Calculated properties

Compound & Symmetry & Case & measured & Method & Remark & Result \\
\hline
Ba2VO3H & Immm & at 12 GPa & - & Hartree-Fock & - & total magnetic moment per atom 0.00 μB/atom \\
WAlO4 & P21/c, No. 14 & - & WAlO4 (C2/m): volume 9.78 Å³/atom (diffraction) & r²SCAN & - & cell volume per atom 10.1 Å3/atom \\
InAl2N2As & P3m1 & on the lattice of InAl2N2P & - & r²SCAN & - & mean distance to the closest neighbouring atom 2.041 angstrom; mean As-site bond distance (CN = 4) 2.322 angstrom \\
RbLi2BiCl6 & R-3, No. 148 & - & - & GGA-PBEsol & - & cell volume per atom 29.2 Å3/atom \\
Zr5Al2C3 & R-3m, No. 166 & - & - & r²SCAN & - & ΔHf -0.86 eV atom⁻¹ \\
Cs2K3AuO2Te & P-4m2 & on the lattice of K3Rb2AuO2Te & - & HSE & - & calculated min. direct gap 2.479 eV \\
orthorhombic palladium monogermanide & - & 5 GPa & PdGe (Pnma): a = 5.8, b = 3.5 Å (powder, X-ray diffraction, on the paper's own axes) & r²SCAN & - & a-axis length 5.689 angstrom; cell length b 3.539 angstrom; unit-cell parameter c 6.204 angstrom; theoretical density 9.520 g/cm3; mean distance to the closest neighbouring atom 2.476 angstrom; min. Pd–1NN distance 2.476 angstrom \\
BaHfSe3 & Amm2, No. 38 & - & - & PET-MAD-S 1.6 (machine-learned potential) & without LO-TO splitting & maximum zone-center phonon frequency (no LO-TO splitting) 206 cm⁻¹ \\
α-oxygen & - & biaxially strained by -4.5% in the (100) plane, cell otherwise fixed & - & rVV10 & doubtful: the cells may differ in a second way, such as a distortion that only some of them made, so their differences needn't come from the stated change & conduction-band effective mass 2.63 m0 \\
SnGeSSe3 & P3m1, No. 156 & - & - & BEEF-vdW & - & ΔHf -0.21 eV atom⁻¹ \\
Mg2HgCdSe4 & P3m1, No. 156 & - & - & r²SCAN & - & cell volume per atom 27.7 Å3/atom \\
IrAgCoCu & P3m1, No. 156 & in the IrRhCoCu lattice & - & r²SCAN & - & total magnetic moment per atom 0.64 μB/atom \\
Mg4WTe3O16 & C2, No. 5 & under biaxial strain of -3% in the (001) plane & - & PET-OMAD-S+D3(BJ) (machine-learned potential) & - & cell volume per atom 10.7 Å3/atom \\
SrMg2InGe & I4mm, No. 107 & - & - & optB88-vdW & doubtful: it includes the strain energy of another functional's geometry & ΔHf -0.47 eV atom⁻¹ \\
BiAs7Se12 & Pm & - & - & r²SCAN+D3(BJ) & - & calculated min. direct gap 0.864 eV \\
Ti2FePtNi4Pd4 & P1, No. 1 & - & - & r²SCAN & - & electronic DOS in a window of about ±0.4 eV centered on the Fermi energy 0.480 states/eV per atom; degree of spin polarisation around EF -46.23 %; maximum local spin moment 3.455 μ_B \\
Zn2Pb2AsP2Sb & P1 & - & - & HSE & doubtful & calculated min. direct gap 0.227 eV \\
Rh2Ni7 & Fmmm & - & - & PBEsol+SOC & - & electronic DOS in a window of about ±0.2 eV centered on the Fermi energy 1.479 states/eV per atom; maximum local spin moment 0.711 μ_B; magnitude of the largest atomic orbital magnetic moment 0.052 μ_B \\
InGaAlSb3 & Cm, No. 8 & uniaxial strain ε = -3% along [001] & - & WC & doubtful: the result may owe much to the strain of another method's geometry & calculated min. direct gap 0.201 eV \\
CrAsSiO & Pmmn, No. 59 & udud magnetic order & - & PBEsol+SOC & doubtful & electronic DOS in a window of about ±0.4 eV centered on the Fermi energy 0.302 states/eV per atom \\
HgInGa4Se8 & P-42m, No. 111 & - & - & LAK & - & electronic DOS in a window of about ±0.4 eV centered on the Fermi energy 0.284 states/eV per atom \\
Ru3CoNiAl5 & P4mm, No. 99 & - & - & PET-OMat-S (machine-learned potential) & - & Voigt–Reuss–Hill shear modulus 98.37 GPa; aggregate Young's modulus Y (VRH) 249.3 GPa; single-crystal elastic constant C11 270.9 GPa; single-crystal elastic constant C12 127.1 GPa; single-crystal elastic constant C13 127.7 GPa; single-crystal elastic constant C33 300.1 GPa \\
Mn6Co7 & R-3m, No. 166 & 4 GPa & - & GGA-PBEsol & doubtful: the cells may be in different spin or electronic states, so their differences needn't come from the stated change & a-axis length 4.495 angstrom; unit-cell parameter c 23.67 angstrom; theoretical density 8.925 g/cm3; mean distance to the closest neighbouring atom 2.277 angstrom; min. Co–1NN distance 2.230 angstrom; longest Co–neighbour distance in the first coordination sphere 2.696 angstrom \\
Cd2Hg2S3Se & Pm, No. 6 & - & - & PET-MAD-S 1.6 (machine-learned potential) & - & K0 54 GPa \\
W8SiC3 & R-3m, No. 166 & - & - & SevenNet-l3i5 (machine-learned potential) & - & Voigt–Reuss–Hill shear modulus 57.68 GPa; aggregate Young's modulus Y (VRH) 162.3 GPa; single-crystal elastic constant C11 372.1 GPa; single-crystal elastic constant C12 262.2 GPa; single-crystal elastic constant C13 247.4 GPa; single-crystal elastic constant C33 349.1 GPa \\
LaZn2In & Cmcm, No. 63 & - & - & PET-OMat-S (machine-learned potential) & - & Voigt–Reuss–Hill shear modulus 37.73 GPa; aggregate Young's modulus Y (VRH) 93.24 GPa; VRH Poisson's ratio 0.235; longitudinal sound speed in the polycrystalline material 3.939 km s⁻¹; polycrystalline transverse sound velocity 2.317 km s⁻¹; θD from elastic constants 270.0 K \\
Tl2SCl4Br2 & I4/mmm, No. 139 & - & - & r²SCAN & - & calculated min. direct gap 2.154 eV \\
Zn3Ga2Se6 & R3, No. 146 & - & - & GLLB-SC & - & conduction-band effective mass 0.17 m0 \\
Cd2SnGeP4 & Aem2, No. 39 & - & - & GGA-PBEsol & - & cell volume per atom 23.7 Å3/atom \\
Ir2Rh4Al3Sn3 & Pmmm, No. 47 & - & - & r²SCAN & - & cell volume per atom 15.2 Å3/atom \\
Mg4VO5 & I4/m, No. 87 & 120-degree spiral spin configuration & - & AM05 & - & maximum local spin moment 2.073 μ_B; energy relative to the ferromagnetically initialized solution -75.98 meV per V atom \\
NaVN2 & Fd-3m & - & - & PET-MAD-S 1.6 (machine-learned potential) & - & Voigt–Reuss–Hill shear modulus 15.08 GPa; aggregate Young's modulus Y (VRH) 43.26 GPa; single-crystal elastic constant C11 115.4 GPa; single-crystal elastic constant C12 107.7 GPa; single-crystal elastic constant C44 33.94 GPa; VRH Poisson's ratio 0.435 \\